Calculated properties

Compound; Symmetry; System; Method; Remark; Result; observed
Ti3AuIn2; P4/mmm; -3% equibiaxial strain in (001); optB88-vdW; -; DOS near EF (about ±0.2 eV) 1.002 states/eV per atom; -
Ti3Ir; Immm; -; r²SCAN+D3(BJ)-ATM; -; "DOS near EF (about ±0.2 eV) 0.974 states/eV per atom; ⟨vF⟩ 2.941 10⁵ m/s; energy difference ΔE with respect to the Pm-3n phase -1.78 meV/atom"; -
CeAu2Si2; I4/mmm; -; LDA; -; "DOS near EF (about ±0.2 eV) 1.882 states/eV per atom; spin polarisation in the vicinity of the Fermi level 74.51 %; largest local magnetic moment (spin contribution) 0.574 Bohr magnetons"; ordered moment 1.29 μB (for Ce, 5 K, ordered moment of the A-type antiferromagnet)
CuAu5In2; Pmm2; +2% equibiaxial strain in (010); GGA-PBEsol; doubtful: the k-mesh, or the interpolation on it, may be too coarse; DOS near EF (about ±0.2 eV) 0.301 states/eV per atom; -
Y2Ga2Se; R-3m; +3% equibiaxial strain in (0001); MGGAC; -; DOS near EF (about ±0.2 eV) 0.216 states/eV per atom; -
Sr3MoSe6; C2/m; -; OFR2; doubtful: a missing or small moment may come from starting with too little spin, or none; DOS near EF (about ±0.2 eV) 0.621 states/eV per atom; -
LaPdCuZn; R3m; -1% equibiaxial strain in (0001); HSE06; -; "DOS near EF (about ±0.2 eV) 0.473 states/eV per atom; ⟨vF⟩ 5.918 10⁵ m/s; total energy per atom referenced to zero strain 2.110 meV/atom; ⟨σ∥⟩ (tension positive) -1.539 GPa"; -
Nb3Cr; P4/mmm; -; HSE06; -; "DOS near EF (about ±0.2 eV) 0.843 states/eV per atom; ⟨vF⟩ 5.585 10⁵ m/s; energy difference ΔE with respect to the C2/m phase 2.16 meV/atom"; -